Simulation summary

With r²SCAN+D3(BJ), we obtain for substitutional antimony on the cadmium site (site 5 of 5) in ordered Cd0.5Zn0.5S0.8Te0.2 (space group P1, #1) (site fraction 1/10) (remark: doubtful: it includes the strain energy of another functional's geometry) a substitutional energy of 2.83 eV.
With SCAN+rVV10, we obtain for a neutral Al-on-Fe antisite in FeAl2 (space group Fd-3m) (24-atom cell, Al-rich) (remark: doubtful: it includes the strain energy of another functional's geometry) an energy of formation of 0.02 eV.
With r²SCAN, we obtain for substitutional tin on the germanium site in CuAuSrGe2 (space group I-4m2, #119) (site fraction 1/10) an a-axis lattice constant of 4.407 Å, a cell parameter along the c axis of 10.49 Å, an average distance from the impurity site to the 5 nearest atoms of 2.739 Å and a lattice volume change on a per-atom basis of 2.008 %.
With HISS, we obtain for the (100) facet of InMg2NaSe4 (space group I-42m, #121) (thickness t = 15.6 Å) a theoretical E_gap of 2.39 eV.
With r²SCAN, we obtain for AlGa2Pt2 (space group P-3m1, #164) a theoretical E_gap of 0.00 eV.
Calculations on a neutral chlorine monovacancy (site 1 of 3) in Sr6CSeCl6 (space group P4/mmm, #123) (simulation box of 28 atoms) with PBEsol yield a theoretical energy separation between the highest filled and lowest empty states of 0.000 eV.
With HSE06, we obtain for O substituting for C (next to 1 Al) in Y3AlC3 (space group Pmma) (1 in 12) a density of states within about 0.4 eV of the Fermi energy of 0.247 states/eV per atom.
With PBEsol, we obtain for the (010) surface of CsCNSe (space group Pnma) (12.7 Å film) an ionization potential (IP) of 5.18 eV.
Calculations on the (100) facet of AuFrI2Cl (space group I4/mmm, #139) (thickness t = 12.2 Å) with r²SCAN yield an electron affinity χ of 5.13 eV.
With PBEsol, we obtain for the (100) surface of Zr4NiGe (space group I422) (6.5 Å film) a surface energy per unit area of 2.19 J m-2.
With r²SCAN, we obtain for the (100) facet of SnAg3 (space group Imm2, #44) (thickness t = 7.8 Å) a surface energy per unit area of 0.70 J m-2.
With MS0, we obtain for Pd4MgSr2Si3 (space group P-4m2, #115) a density of states within about 0.4 eV of the Fermi energy of 0.498 states/eV per atom.
Calculations on substitutional cobalt on the zirconium site in BaZrO3 (barium zirconium oxide) (space group I4/mcm, #140) (site fraction 1/6) with BEEF-vdW yield a theoretical widest DOS gap near the Fermi level EF of 1.403 eV and a theoretical energy separation between the highest filled and lowest empty states of 0.000 eV. Measurements on undoped BaZrO3 (perovskite, Pm-3m) find a band gap of 5.0 eV (powder, optical spectroscopy).
Calculations on Rb3CrH6 (space group Fm-3m) with r²SCAN+rVV10 yield an electron effective mass of 0.61 m_e.
With r²SCAN, we obtain for a neutral Si vacancy (5-fold site) in BaPtSi3 (space group I4mm) (25-atom cell) an average outward displacement of the defect's nearest neighbors of 0.370 Å and a largest displacement magnitude among host-lattice atoms of 0.391 Å.
With PET-OMat-S (machine-learned potential), we obtain for W4Nb (space group C2/m, #12) (remark: without LO-TO splitting) a highest phonon wavenumber at q = 0 (without LO–TO splitting) of 240 cm-1.
With TASK, we obtain for a neutral Mg vacancy in MgIn2Se4 (space group P-42m) (28-atom cell) a total spin magnetic moment of the cell of 2 μB and a largest local spin magnetic moment μ_spin of 0.333 μB.
With HSE06, we obtain for the (001) facet of AgV4Te8 (space group F-43m, #216) (thickness t = 16.3 Å) a net magnetization of 0.54 μ_B/atom.
With HSE06, we obtain for the (100) surface of Ba2ZnBi2 (space group Cmc21) (7.3 Å film) (remark: doubtful: it includes the strain energy of another functional's geometry) a surface energy per unit area of 0.52 J m-2.
With WC, we obtain for the (110) facet of InCuRhZr (space group F-43m, #216) (thickness t = 11.3 Å) a density of states within about 0.2 eV of the Fermi energy of 0.683 states/eV per atom.
With r²SCAN, we obtain for CrSi2 (space group Fddd) an average volume per atom of 11.6 Å³/atom. As measured, CrSi2 (P6422) has a volume of 12.02 Å³/atom (diffraction).
With PBEsol+DMFT, we obtain for Al8Pd4FeMn (space group P2/m, #10) a maximum long-time d-shell magnetic moment in the paramagnetic phase of 2.634 μB and a max. d-shell μ_inst of 2.982 μB.
Calculations on substitutional tin on the antimony site in FeY6Sb2 (space group P-62m, #189) (doped with 16.7% tin) with HISS yield a density of states within about 0.4 eV of the Fermi energy of 0.438 states/eV per atom, a spin polarization near the Fermi level of 17.16 %, a total spin magnetic moment of the cell of 7.495 μB and a largest local spin magnetic moment μ_spin of 2.723 μB.
With HISS, we obtain for the (10-10) surface of Bi2SbTe (space group R-3m) (8.0 Å film) (remark: doubtful: it includes the strain energy of another functional's geometry) a surface energy per unit area of 0.27 J m-2.